DFT results

| crystal | space group | system | functional | remark | result | expt. |
|---|---|---|---|---|---|---|
| orthorhombic HfO2 | Pca21, No. 29 | (100) slab, 10.4 Å film | DFT (PBEsol) | doubtful: the cells may differ in a second way, such as a distortion that only some of them made, so their differences needn't come from the stated change | surface energy σ 1.6 J m-2 | - |
| monoclinic HfWNi4 | C2/m, No. 12 | (100) slab, 15.6 Å film | DFT (PBE) | - | DOS near E_F (about ±0.2 eV) 0.625 states/eV per atom | - |
| NaLiCO3 | C2/m | - | r2SCAN meta-GGA | - | V/N 11 Å³ per atom | NaLiCO3 (P1): volume 10.78 Å³/atom (295 K, diffraction) |
| WSTe | P-3m1 | sheet, 1 layer | PET-OMat-S (machine-learned potential) | doubtful: it includes the strain energy of another functional's geometry | E_form -0.4 eV per atom | - |
| Cu2O | Pn-3m | (111) surface, 7.5 Å film | DFT (PBE) | - | E_vac − E_VBM 4.9 eV | ionisation energy 5.78 eV ((111) face, 90 K, 6 eV laser photoemission) |
| monoclinic Mg3Zn2O5 | C2/m, No. 12 | (100) slab, 8.6 Å film | DFT (PBE) | - | calculated band gap 0.0 eV | - |
| GaAs | - | point defect Sn(As), 1 in 16 | DFT (PBEsol) | doubtful | substitutional energy 1.4 eV | - |
| MgScPtSi | P63mc | (10-10) surface, 3.7 Å film | DFT (PBEsol) | - | average nearest-neighbor distance 2.453 angstrom; geometric slab thickness excluding atomic radii 2.882 angstrom; shortest interatomic contact 2.320 angstrom | - |